{"compound": "CdZnSnO4", "space_group": "Imma", "method": "GW (G₀W₀@r²SCAN)", "calculated bandgap energy [eV]": 2.01}
{"compound": "Rb2AuH5", "space_group": "I4mm", "method": "HSE06", "calculated bandgap energy [eV]": 2.58}
{"compound": "Rh4Fe3Ge", "space_group": "P4/mmm", "system": "pressure: 8 GPa", "method": "vdW-DF2", "calculated bandgap energy [eV]": 0.00}
{"compound": "LaNiSb", "space_group": "F-43m", "method": "HSE06", "calculated bandgap energy [eV]": 0.70}
{"compound": "AlCuBaSi2", "space_group": "I-4m2", "system": "+1.6% strain along [001], no Poisson relaxation", "method": "r²SCAN+SOC", "calculated bandgap energy [eV]": 0.00}
{"compound": "AlB2N3", "space_group": "Cm", "system": "pressure: 10 GPa", "method": "HSE06", "calculated bandgap energy [eV]": 3.91}
{"compound": "BiTeF", "space_group": "P3m1", "system": "uniaxial strain ε = -0.8% along [11-20]", "method": "HSE06+D3", "calculated bandgap energy [eV]": 1.80}
{"compound": "hexagonal cadmium selenide", "system": "biaxial ε_∥ = -1.5%, (11-20) plane", "method": "HSE06", "calculated bandgap energy [eV]": 1.58, "expt.": "unstrained CdSe (P63mc): band gap 1.74 eV (300 K)"}
{"compound": "silver aluminate (AgAlO2)", "space_group": "P6_3/mmc", "method": "HSE06", "calculated bandgap energy [eV]": 2.89, "expt.": "AgAlO2 (β, cristobalite type): band gap 2.83 eV"}
{"compound": "RbCuTe", "space_group": "P63/mmc", "method": "HSE06", "calculated bandgap energy [eV]": 1.53}
{"compound": "Fe2YGeSi", "space_group": "I4mm", "method": "HISS", "remark": "doubtful: it relaxed to a cell whose proportions differ from the given one's by over 8%", "calculated bandgap energy [eV]": 0.00}
{"compound": "ZrTiO4", "space_group": "C2", "system": "+3% biaxial strain in the (001) plane, other dimensions held", "method": "LDA", "calculated bandgap energy [eV]": 2.82, "expt.": "unstrained ZrTiO4 (alloy, Pbcn): band gap 3.65 eV (diffuse reflectance at room temperature)"}
{"compound": "InCsCl3", "space_group": "R-3", "method": "DD-r²SCANH", "calculated bandgap energy [eV]": 3.50, "expt.": "InCsCl3 (charge-ordered distorted double perovskite, I4/m): optical gap 3.0 eV (300 K, optical absorbance)"}
{"compound": "Pt2RbKCs2C4", "space_group": "Cm", "method": "r2SCAN", "calculated bandgap energy [eV]": 1.32}
{"compound": "Pt4S2Se5Te", "space_group": "P3m1", "system": "+1.5% (0001) biaxial strain, out-of-plane dimension fixed", "method": "sX-LDA", "calculated bandgap energy [eV]": 0.00}
{"compound": "V3NbTa2C3", "space_group": "P3m1", "method": "mBEEF", "calculated bandgap energy [eV]": 0.00}
{"compound": "Pd2Mg3Ca2", "space_group": "C2/m", "system": "biaxial ε_∥ = +2%, (001) plane", "method": "vdW-DF-C09", "calculated bandgap energy [eV]": 0.00}
{"compound": "Co2CsP2", "space_group": "I4/mmm", "method": "LDA (VWN)", "calculated bandgap energy [eV]": 0.00}
{"compound": "Cd2GeSiSb4", "space_group": "I-4", "system": "pressure: 3 GPa", "method": "r2SCAN", "calculated bandgap energy [eV]": 0.46}
{"compound": "Ag2Cs2SeTe", "space_group": "P4mm", "system": "cell parameters taken from Cs2Na2SeTe", "method": "HSE06", "calculated bandgap energy [eV]": 1.62}
{"compound": "ZnNbHfC", "space_group": "P-3m1", "method": "HSE06", "calculated bandgap energy [eV]": 0.00}
{"compound": "BaSrTe2", "space_group": "P4/mmm", "system": "-1% uniaxial strain along [001]", "method": "WC", "calculated bandgap energy [eV]": 1.83}
{"compound": "AlB2P3", "space_group": "P3m1", "system": "at 4 GPa", "method": "HSE06", "calculated bandgap energy [eV]": 0.63}
{"compound": "LuPd", "space_group": "Cmcm", "method": "r2SCAN", "calculated bandgap energy [eV]": 0.00}